First-principles data

In2SbSe2 (C2/m), (201) surface; r2SCAN+rVV10; surface energy σ 0.54 J/m²
Bi2Hf35Ti11O96 (bismuth hafnium titanium oxide) (Cm, #8); DFT-r2SCAN; calculated band gap 1.50 eV
RhSnF7 (rhodium tin fluoride) (Pnna, #52); DFT-r2SCAN; heat of formation -2.22 eV/atom
Cs6Ta5NbBrF35 (P1); r2SCAN+rVV10; depth of the hole polaron level 3.34 eV; EST(h⁺) 1.67 eV
InN4SbZn2 (Pmn21, #31); the study of doping limits (r2SCAN+rVV10, against HSE06's band edges); EF − EV at the p-type doping limit 0.88 eV; n-type Fermi-level pinning position below the conduction band edge -0.43 eV
orthorhombic perovskite samarium scandate, (012) face; DFT-r2SCAN; surface energy σ 1.64 J/m²
CsCuNaSe2TaTe2 (Ama2, #40); r2SCAN+rVV10; mean atomic volume 34.9 Å3/atom
Ag4TeS5 (I4/m); DFT-r2SCAN; density ρ 6.14 g/cm^3; ΔE vs. competing phases 55 meV/atom; atomisation energy per atom 2.88 eV/atom; DOS(EF) 0.42 per eV per atom
LaMo6Se8 (lanthanum molybdenum selenide) (R-3, #148); DFT-r2SCAN (remark: the magnetic order is undecided); largest site-resolved magnetic moment 0.06 μB; net magnetization 0.02 T; Fermi-level spin polarization magnitude 14 %
alpha-bismuth triborate (C2, #5); HSE06 with spin-orbit coupling; calculated band gap 4.86 eV [experiment: band gap 4.55 eV (single crystal)]
BeBi18CIn4Zr30 (P31m, #157), (10-10) face; DFT-r2SCAN; surface energy σ 0.97 J/m²
BaNb2O6 (barium metaniobate) (P4, #75), (100) face; DFT-r2SCAN; surface energy σ 1.18 J/m²
TiWC2 (R3m), dilute Cu solute; DFT-r2SCAN; dilute heat of solution of Cu 3.73 eV; Cu solution enthalpy at saturation 3.73 eV; Cu solute misfit volume ΔV 0.0 Å3; solution enthalpy difference (at saturation minus from the element) 0.00 eV
LiGaO2 (lithium gallate) (P-3m1, #164); r2SCAN+rVV10; density ρ 4.77 g/cm^3; atomisation energy per atom 4.56 eV/atom [experiment: LiGaO2 (phase not stated): density 4187 kg/m³, or 4.187 g/cm³ (single crystal, orthorhombic 2mm)]
CuNiF6 (P-1); DFT-HSE06; largest site-resolved magnetic moment 1.28 μB; net magnetization 0.13 T
Ti-Ni-Pt compound Ti4Ni11Pt (C2/m, #12); DFT-r2SCAN; G 107 GPa; Young's modulus 276 GPa
Co2ZrGe (cobalt zirconium germanide) (Pnma, #62); DFT-r2SCAN; minimum site-exchange energy of two unlike atoms 1.21 eV
Pt-Ni-Al compound Pt2NiAl (I4/mmm, #139); DFT-r2SCAN; mean atomic volume 13.6 Å3/atom
HfPtGe (Pnma); DFT-r2SCAN; net magnetic moment μ 0.00 μB per atom
beta-TeO2 (Pbca); DFT-r2SCAN; density ρ 5.50 g/cm^3; atomisation energy per atom 3.67 eV/atom [experiment: density 5.9 g/cm³ (orthorhombic, 298 K); TeO2 (P41212): cohesive energy 241.8 kcal/mol]
Hf5Ti11O32 (I-4m2); r2SCAN+rVV10; calculated band gap 2.67 eV
As2O9Zr2 (C2/m, #12); DFT-r2SCAN; density ρ 4.26 g/cm^3; ΔE vs. competing phases -18 meV/atom; atomisation energy per atom 5.71 eV/atom
CaFeMoSb2(PO4)6 (P1); r2SCAN+U; calculated minimum direct energy gap 0.78 eV; calculated band gap with SOC 0.75 eV
LaGdUO6 (lanthanum gadolinium uranium oxide) (P21/m, #11); DFT-r2SCAN; heat of formation -3.66 eV/atom
V4ZnSi7 (vanadium zinc silicide) (C2/c, #15); DFT-r2SCAN; G 128 GPa; Young's modulus 310 GPa
PbCd9Be10Te20 (lead cadmium beryllium telluride) (I-4, #82), H_i defect; the study of a defect (r2SCAN+rVV10, against HSE06's band edges); defect formation energy at mid-gap under the most favorable growth conditions 1.45 eV
B2MoO6 (P-1, #2); DFT-r2SCAN; mean atomic volume 13.9 Å3/atom
Sr3(AsO4)2 (strontium arsenate) (R-3m, #166), (0001) face; DFT-r2SCAN; surface energy σ 0.69 J/m²
LiVMoO6 (lithium vanadium molybdenum oxide) (C2/m, #12); r2SCAN+rVV10; bulk modulus B0 52 GPa
FeCo2B (iron cobalt boride) (Pnma, #62); DFT-r2SCAN; largest site-resolved magnetic moment 2.80 μB; net magnetization 1.71 T; Fermi-level spin polarization magnitude 54 %; energy of the lowest non-ferromagnetic order relative to the ferromagnetic state 166 meV per magnetic atom
LiZn2BS4 (I-42m); DFT-r2SCAN; G 38 GPa; Young's modulus 98 GPa
Ti4Os5Ge (titanium osmium germanide) (R-3m, #166); DFT-r2SCAN; G 147 GPa; Young's modulus 372 GPa